DFT results

fcc Cd | DFT-PBEsol (remark: doubtful) | Fermi-surface average of vF 14.86 10⁵ m/s
MgCuZn4O6 [P3m1, #156] | MACE-MPA-0 (machine-learned potential) | mean atomic volume 12.3 Å3/atom
Cs2TlNiF6 [Fm-3m, #225] | PBE+U | ΔHf -2.52 eV per atom
MgCd2Zn2S5 [R3m, #160] | WC | ΔHf -0.86 eV per atom
Na2TaNbO6 [R3, #146], -2% biaxial strain in the (0001) plane | SevenNet-l3i5 (machine-learned potential) | elastic strain energy 9.180 meV/atom | mean in-plane normal stress in the tension-positive convention -5.547 GPa
NbMoS3Se [P3m1], +2.4% biaxial strain in the (0001) plane | PBE+D3(BJ) | DOS within ~0.2 eV of EF 0.470 states/eV per atom | elastic strain energy 14.86 meV/atom | mean in-plane normal stress in the tension-positive convention 5.383 GPa
NbRu2Co [P4/mmm, #123] | MACE-MPA-0 (machine-learned potential) | elastic stiffness constant C44 127.0 GPa | Poisson's ratio from the Hill-averaged bulk and shear moduli 0.336 | longitudinal sound velocity vl (polycrystalline) 5.996 km/s | shear sound speed (polycrystalline) 2.983 km/s | elastic Debye temperature θD 413.5 K
rock-salt InN [Fm-3m] | PET-OMat-S (machine-learned potential) | bulk modulus B 150 GPa [observed: bulk modulus = 170 GPa (rocksalt)]
In3PAs2 [P3m1, #156], +2% uniaxial strain along [0001] | GFN1-xTB (tight binding) (remark: without LO-TO splitting) | ω_max(Γ) 325 1/cm
GaS, sheet, +0.8% uniaxial strain in its plane, at right angles to a shortest lattice vector | HSE06@PBE | electron affinity χ 3.54 eV
karrooite (MgTi2O5) [Cmcm] | rigid-ion Morse (force field) | mean atomic volume 11.7 Å3/atom [observed: volume = 11.37 Å³/atom (diffraction)]
Ba2ScNbO6 [Amm2, #38] | DFT-PBE (remark: doubtful: it includes the strain energy of another functional's geometry) | ΔHf -3.05 eV per atom
HgSnS2 [R3m, #160] | optB86b-vdW+U (remark: doubtful) | electron band mass 0.84 mₑ
Sc3NSe3 [P-62m], -1.5% uniaxial strain along [11-20] | DFT-PBEsol | DOS within ~0.2 eV of EF 0.071 states/eV per atom | elastic strain energy 1.646 meV/atom | uniaxial stress (+ tensile, − compressive) -1.719 GPa
FeVO3 [R3c], +3% biaxial strain in the (0001) plane, other dimensions held | SevenNet-l3i5 (machine-learned potential) | elastic strain energy 10.64 meV/atom | mean in-plane normal stress in the tension-positive convention 11.52 GPa
Hf3TiSe8, sheet, +1% uniaxial strain in its plane, at right angles to a shortest lattice vector, other dimensions held | DFT-HSE06 | electron affinity χ 5.01 eV
TlKAs2F12 [P-1] | DFT-PBEsol | elastic Debye temperature θD 160.7 K
Sn3ZnO4 [R3m, #160] | rev-vdW-DF2 | ΔHf -1.28 eV per atom
HfZrSe4, sheet | DFT-PBEsol | VBM depth below vacuum 5.49 eV
Ga2CO [P-6m2, #187] | DFT-PBEsol | elastic stiffness constant C33 236.3 GPa | elastic stiffness constant C44 101.2 GPa | Poisson's ratio from the Hill-averaged bulk and shear moduli 0.309 | longitudinal sound velocity vl (polycrystalline) 6.439 km/s | shear sound speed (polycrystalline) 3.385 km/s | elastic Debye temperature θD 495.2 K
zinc-blende InSb, +3% biaxial strain in the (001) plane, other dimensions held | DFT-PBEsol (remark: doubtful: differences from other cells or methods may come from unequal k-meshes, smearings or other settings; without LO-TO splitting) | ω_max(Γ) 160 1/cm [observed: unstrained InSb (zinc blende, F-43m): highest zone-centre phonon = 180 cm⁻¹ (Raman spectroscopy)]
gamma-ZrH | DFT-PBEsol | DOS within ~0.2 eV of EF 0.542 states/eV per atom
CoPS4, sheet | DFT-PBEsol | mean NN distance 2.087 angstrom | distance between the outermost atomic planes 3.267 angstrom | lattice parameter a 6.871 angstrom | cell parameter along the b axis 10.69 angstrom | average Co-site bond length (6 nearest neighbors) 2.261 angstrom
Sr3MgPtO6 [R-3c] | HSE06@PBE | calculated Eg^dir 4.616 eV
NiZn [P-6m2, #187] | DFT-PBEsol (remark: doubtful) | Fermi-surface average of vF 4.278 10⁵ m/s
CoNiSi4 [P4/mmm, #123] | GFN1-xTB (tight binding) | mean atomic volume 14.2 Å3/atom
TlGaSe2 [P-6m2, #187] | PBE+D3(BJ) | theoretical density 6.495 g cm⁻³ | mean NN distance 2.595 angstrom | lattice parameter a 3.950 angstrom | c-axis length 16.35 angstrom | average Tl-site bond length (4 nearest neighbors) 2.735 angstrom [observed: TlGaSe2 (C2/c): density = 6.4 g/cm³]
TiV3O8 [Cmmm] | DFT-PBEsol | ΔHf -2.59 eV per atom
MoVSn2S8 [C2/m, #12] | DFT-PBEsol | theoretical density 4.136 g cm⁻³ | mean NN distance 2.395 angstrom | lattice parameter a 12.23 angstrom | cell parameter along the b axis 7.601 angstrom | c-axis length 6.468 angstrom | lattice parameter β (conventional cell) 121.1 deg
In4Se3S [P3m1] | MACE-MPA-0+D3(BJ) (machine-learned potential) | polycrystalline shear modulus in the Voigt-Reuss-Hill approximation 14.77 GPa | Hill Young's modulus EH 37.45 GPa | elastic stiffness constant C11 69.21 GPa | elastic stiffness constant C12 27.27 GPa | elastic stiffness constant C13 9.34 GPa | elastic stiffness constant C33 34.09 GPa
InGa2Bi3 [P3m1, #156], +0.8% biaxial strain in the (0001) plane | DFT-PBE | DOS within ~0.2 eV of EF 0.130 states/eV per atom | elastic strain energy 0.877 meV/atom | mean in-plane normal stress in the tension-positive convention 0.529 GPa
YAl4GaN6 [P3m1, #156] | DFT-PBEsol | mean atomic volume 11.7 Å3/atom